HSE06@PBE run on AlBN2 in Pmma, No. 51, at 3 GPa finished: calculated smallest direct gap = 4.151 eV
r²SCAN run on TiPtSe2Te2, sheet, +4% uniaxial strain along a shortest lattice vector finished: calculated smallest direct gap = 0.364 eV
GGA-PBE run on Al2InGaO6 in P-6m2, No. 187 finished: calculated smallest direct gap = 2.118 eV
GGA-PBEsol run on Cs2PbSnBr6 in P4/mmm, No. 123 finished: calculated smallest direct gap = 0.985 eV
DFT-LDA run on lithium niobite (LiNbO2) finished: calculated smallest direct gap = 1.669 eV
GGA-PBE run on Ag2Li2Ta3NbO12 in R3 finished: calculated smallest direct gap = 2.064 eV
GGA-PBE run on PbHfO3 in P4mm, No. 99 finished: calculated smallest direct gap = 2.680 eV; vs experimental value: PbHfO3 (perovskite, Pbam): band gap 3.4 eV (optical measurement)
HSE06@PBE run on HfSSe in R3m, No. 160 finished: calculated smallest direct gap = 1.154 eV